## CrPt (space group Pmma), fixed VPt cell
WC results
DOS near E_F (about ±0.2 eV): 1.050 states/eV per atom
mean Fermi velocity ⟨v_F⟩: 2.513 10⁵ m/s

## Hf2VAl (space group P4/mmm)
DFT-r2SCAN results
net spin moment: 0.5 Bohr magnetons per atom

## ZnHg4SeTe4 (space group Imm2)
DFT-HSE06 results
calculated band gap: 0.2 eV

## Cu2WO5 (space group C2/m)
DFT-HSE06 results
remark: doubtful
net spin moment: 0.0 Bohr magnetons per atom

## ScSi2 (scandium disilicide) (space group Cmcm)
DFT-r2SCAN results
average volume per atom: 17 Å^3/atom
experimental value: ScSi2 (P6/mmm): volume 15.02 Å³/atom (diffraction)

## Ba3Ni2O6 (space group I4/mmm), ε_biax = -2.4% in the (100) plane
DFT (LDA) results
net spin moment: 0.1 Bohr magnetons per atom

## La2CoAuC (space group P4/mmm)
MACE-MPA-0 (machine-learned potential) results
remark: without LO-TO splitting
ω_max(Γ): 709 cm^-1

## C16H12O2Se9 (space group P-1)
HSE06+D3(BJ) results
calculated minimum vertical band gap: 1.944 eV
hole effective mass (harmonic mean over directions): 2.012 m_0

## F (space group Fmmm), at 2 GPa
HSE06+D3 results
electron effective mass m*: 1.33 m_0

## ZnMn2CrO6 (space group R3), ε_biax = +0.75% in the (0001) plane
CHGNet 0.3.0 (machine-learned potential) results
strain energy: 0.755 meV atom⁻¹
average in-plane stress (tensile positive): 1.576 GPa

## Hf3InC (space group Cmcm)
PET-OMat-S (machine-learned potential) results
average volume per atom: 19 Å^3/atom

## Sc6Ru3Pt2 (space group Immm)
TM results
DOS near E_F (about ±0.4 eV): 0.495 states/eV per atom

## HfPtSe2Te2 (space group C2/m)
rev-vdW-DF2 results
formation enthalpy: -0.7 eV atom⁻¹

## W2CrS4Se2 (space group P3m1)
r²SCAN+rVV10 results
formation enthalpy: -0.8 eV atom⁻¹

## Pd6PtGe4 (space group P3m1)
optB86b-vdW results
DOS near E_F (about ±0.4 eV): 0.349 states/eV per atom

## NbRuFeIn (space group F-43m), +1.5% biaxial strain in the (001) plane
DFT-r2SCAN results
strain energy: 7.724 meV atom⁻¹
average in-plane stress (tensile positive): 5.382 GPa

## Pt5Se6Te4 (space group P-3m1)
rVV10 results
DOS near E_F (about ±0.4 eV): 0.395 states/eV per atom
polycrystalline shear modulus in the Voigt-Reuss-Hill approximation: 30.77 GPa
Hill-averaged Young's modulus: 78.27 GPa
elastic modulus C11: 148.9 GPa
elastic modulus C12: 51.66 GPa
elastic modulus C13: 37.89 GPa

## 1T-hafnium ditelluride (space group P-3m1)
r²SCAN+D3(BJ) results
DOS near E_F (about ±0.2 eV): 0.161 states/eV per atom
mean Fermi velocity ⟨v_F⟩: 3.652 10⁵ m/s

## BaZnO2 (barium zincate) (space group P4/nmm)
BEEF-vdW results
calculated minimum vertical band gap: 2.581 eV

## GdNi2P2 (space group I4/mmm), -0.8% [100] uniaxial strain
DFT-PBEsol results
c-axis lattice parameter: 9.350 Å
calculated density: 8.128 g/cm3
mean nearest-neighbour distance: 2.387 Å
distance from nickel to the closest atom in its first coordination shell: 2.246 Å
longest Ni bond length in the first coordination shell: 2.258 Å
mean lateral strain ε_lat: 0.200 %

## In4C3 (space group R-3m), +1.5% uniaxial strain along [11-20]
DFT-PBEsol results
average volume per atom: 17 Å^3/atom

## Cd2Hg2SSe3 (space group R3m)
PET-MAD-S 1.6 (machine-learned potential) results
formation enthalpy: -0.5 eV atom⁻¹

## Sc12AlSn3 (space group P4/mmm)
DFT-PBEsol results
DOS near E_F (about ±0.4 eV): 1.487 states/eV per atom

## MgMn4S3Se2 (space group R3m)
DFT-PBEsol results
remark: not the ground state
net spin moment: 2.0 Bohr magnetons per atom

## ScTa2Ga4 (space group I4/mmm)
DFT-r2SCAN results
DOS near E_F (about ±0.2 eV): 0.352 states/eV per atom
polycrystalline shear modulus in the Voigt-Reuss-Hill approximation: 80.28 GPa
Hill-averaged Young's modulus: 201.8 GPa
elastic modulus C11: 215.6 GPa
elastic modulus C12: 118.0 GPa
elastic modulus C13: 75.29 GPa

## Ir2PtAl3 (space group P4/mmm)
DFT-PBEsol results
minimum optical phonon frequency ω_min at the Γ point (imaginary modes negative): 56.57 cm^-1

## LaScAl2O6 (space group P-3m1), +0.5% uniaxial strain along [11-20]
DFT-PBEsol results
onset energy of strong light absorption (abs. coeff. 10/μm): 4.217 eV
R at 589 nm: 13.32 %
refractive index at 589 nm: 2.149
extinction coefficient at 589 nm: 0.000
refractive index at 193 nm: 2.499
extinction coefficient at 193 nm: 1.023

## Cr2OSBr2 (space group Pmmn), under an applied pressure of 1 GPa
DFT-HSE06 results
largest single-site spin moment (m_max): 2.788 μ_B

## Sn3O4 (tritin tetroxide) (space group P21/c), -1.5% [001] uniaxial strain
rev-vdW-DF2 results
hole effective mass (harmonic mean over directions): 3.061 m_0
strain energy: 0.918 meV atom⁻¹
uniaxial normal stress (compression negative): -1.085 GPa

## Ta2MnCuPt12 (space group I4/mmm), ε_biax = -1% in the (001) plane
DFT-r2SCAN results
net spin moment: 0.3 Bohr magnetons per atom

## GaTlBi2 (space group Ama2)
DFT (LDA) results
calculated band gap: 0.0 eV

## Ti3TaCN (space group Amm2)
PBEsol+DMFT results
largest paramagnetic-state d-shell local moment at long times: 0.091 μ_B
largest instantaneous d-shell magnetic moment: 1.569 μ_B
QP mass enhancement: 1.134